Task: estimate the LDA result for the (110) surface of BeCN<sub>2</sub> (I-42d) (d<sub>slab</sub> = 13.6 Å).
Answer: electron affinity 2.4 eV

Task: estimate the HISS result for a free-standing 2D crystal of PbMgBr<sub>4</sub> (P2/m) (1L nanosheet).
Answer: theoretical smallest direct gap 4.936 eV and hole mass (harmonic mean over directions) 0.771 m_e

Q: What does r2SCAN give for a Mg dopant on a Pt site in CoPtO<sub>2</sub> (R-3m) (on 1 of 7 sublattice sites)?
A: The substitution energy is -2.7 eV.

Task: estimate the r2SCAN result for the (100) surface of InRh<sub>2</sub>Zr<sub>2</sub> (P4/mbm) (d<sub>slab</sub> = 11.2 Å).
Answer: work function 3.6 eV

Task: estimate the LDA result for a neutral native La interstitial in Ga<sub>2</sub>La<sub>6</sub>NO (Fm-3m) (relative to the pure elements, supercell of 30 atoms) (remark: doubtful: it includes the strain energy of another functional's geometry).
Answer: formation energy 2.6 eV

Task: estimate the r2SCAN result for Ti<sub>2</sub>La<sub>3</sub>N<sub>6</sub> (I4/mmm).
Answer: volume 15 Å³/atom

Q: What does HSE06 give for a Mg dopant on a W site in MoPt2-type Pt<sub>2</sub>W (on 1 of 9 sublattice sites)?
A: The density of states within about 0.4 eV of the Fermi level is 0.389 states/eV per atom.

Task: estimate the HISS result for the (100) surface of CrCoAs<sub>2</sub> (Pmn2<sub>1</sub>) (d<sub>slab</sub> = 10.4 Å).
Answer: theoretical band gap 0.0 eV

Q: What does PBEsol give for the (110) surface of zinc germanium dinitride (I-42d) (d<sub>slab</sub> = 9.6 Å)?
A: The ionization energy is 5.9 eV.

Task: estimate the MACE-MPA-0 (machine-learned potential) result for strontium metatantalate (C2/m).
Answer: volume 15 Å³/atom
In experiments on SrTa2O6 (Pnma), the volume is 13.12 Å³/atom (diffraction).

Q: What does optB88-vdW give for a Hf dopant on an Y site in Al<sub>3</sub>AuY<sub>3</sub>Ge<sub>2</sub> (P31m) (on 1 of 9 sublattice sites) (remark: doubtful: it includes the strain energy of another functional's geometry)?
A: The substitution energy is 1.3 eV.

Task: estimate the PBEsol result for MnFrF<sub>3</sub> (Pm-3m).
Answer: lattice constant a 4.336 Å

Task: estimate the r2SCAN result for Mn substituting for Sn in rock-salt SnTe (Fm-3m) (1 in 16).
Answer: net spin moment of the cell 5 μB and largest spin moment on one atom 4.621 μB

Task: estimate the BEEF-vdW result for the (010) surface of AlGaB<sub>2</sub>P<sub>4</sub> (Cm) (d<sub>slab</sub> = 5.2 Å).
Answer: ionization energy 5.7 eV

Task: estimate the PBEsol result for W<sub>4</sub>Zn<sub>3</sub>MgN<sub>8</sub> (C2/m).
Answer: volume 10 Å³/atom

Q: What does MACE-MPA-0 (machine-learned potential) give for AuCa<sub>2</sub>O<sub>2</sub>Br (R-3m)?
A: The elastic constant C44 is 16.46 GPa, the Poisson's ratio (Hill average) is 0.329, the longitudinal speed of sound in a polycrystal is 4.065 km/s, the transverse speed of sound in a polycrystal is 2.054 km/s and the elastic Debye temperature is 250.8 K.

Q: What does r2SCAN give for the (110) surface of Y4ScCu5 (P4/mmm) (7.2 Å film)?
A: The work function is 3.2 eV.

Task: estimate the r²SCAN+rVV10 result for the (010) surface of YCuO3 (Pbcm) (6.1 Å film).
Answer: electron affinity 4.9 eV

Task: estimate the PBEsol result for the (010) surface of CsVSSe2 (P-1) (13.1 Å film).
Answer: work function 3.3 eV

Q: What does EV93 give for the (100) surface of ordered Zr<sub>0.5</sub>Ti<sub>0.5</sub>O<sub>2</sub> (P-42<sub>1</sub>m) (d<sub>slab</sub> = 4.7 Å)?
A: The theoretical smallest direct gap is 3.847 eV.
Experiment gives bulk Zr0.5Ti0.5O2 (alloy, Pbcn) a band gap of 3.65 eV (diffuse reflectance at room temperature).

Q: What does HSE06 give for the (010) surface of CdAg<sub>2</sub>GeSeTe<sub>3</sub> (Cm) (d<sub>slab</sub> = 4.4 Å)?
A: The surface energy is 0.3 J/m2.

Task: estimate the SCAN+rVV10 result for a neutral In vacancy (site 3 of 4) in Ga<sub>2</sub>In<sub>2</sub>PAs<sub>3</sub> (Pm) (relative to the pure elements, supercell of 32 atoms) (remark: doubtful: it includes the strain energy of another functional's geometry).
Answer: formation energy 3.6 eV

Q: What does HSE06 give for MnPbAg<sub>2</sub>Cl<sub>6</sub> (R-3)?
A: The largest spin moment on one atom is 4.633 μB.

Task: estimate the PBEsol+SOC result for a thin film exposing the (0001) face of cobalt sesquiselenide (thickness ≈ 10 Å, Cr substituted for the outermost Co).
Answer: net magnetic moment 0.3 μB/atom